Calculated properties

In experiments on Y2C (R-3m), the work function is 2.9 eV (polycrystal, photoelectron spectroscopy). The (0001) surface of diyttrium carbide (P$\bar{3}$m1, No. 164) (terminated by Y over C) was studied in r²SCAN+rVV10, where its work function Φ equals 3.64 eV.
Within r2SCAN, the (101) surface of AlFe$_4$Si$_3$ (P4/mmm, No. 123) (terminated by 2 Fe over 2 Si) is found to have a work function Φ of 4.23 eV.
Within r2SCAN, the (0001) surface of Zr$_5$Ge$_3$ (P6$_3$/mcm, No. 193) (terminated by 2 Zr over Zr$_3$Ge$_3$) is found to have a work function Φ of 2.87 eV.
The (0001) surface of AgZr$_5$Sb$_3$ (P6$_3$/mcm, No. 193) (terminated by Zr$_2$Ag over Zr$_3$Sb$_3$) was studied in r2SCAN, where its work function Φ equals 3.18 eV.
The (001) surface of filled Re3B-type V$_3$PN (terminated by VP over V) was studied in r2SCAN, where its work function Φ equals 4.05 eV.
Within r2SCAN, the (100) surface of V$_3$SiC (Pnma, No. 62) (terminated by V (out of VC) over V, C (out of VC) and Si) is found to have a work function Φ of 4.07 eV.
Within r2SCAN, the (10$\bar{1}$1) surface of Al$_3$RuSc$_2$ (P6$_3$/mmc, No. 194) (terminated by Sc over 2 Al) is found to have a work function Φ of 3.92 eV.
Within r2SCAN, the (100) surface of NiPdGe (P4/nmm) (ending in half a plane of NiPdGe over NiPdGe) is found to have a work function Φ of 4.63 eV.
Within r2SCAN, the (101) surface of Au$_2$YSi$_2$ (I4/mmm, No. 139) (terminated by Y over Au) is found to have a work function Φ of 2.84 eV.
The (001) surface of In$_4$PtIrBa$_2$ (Amm2, No. 38) (terminated by half a plane of Ba over 2 In and Pt) was studied in r2SCAN, where its work function Φ equals 2.67 eV.
The (101) surface of InScY$_{14}$ (P4/mmm, No. 123) (terminated by Y$_7$In over Y$_7$Sc) was studied in r2SCAN, where its work function Φ equals 3.52 eV.
The (001) surface of Bi$_4$Ca$_{10}$O$_3$ (I4/mmm, No. 139) (terminated by CaBi over Ca$_2$O) was studied in r²SCAN+rVV10, where its work function Φ equals 2.10 eV.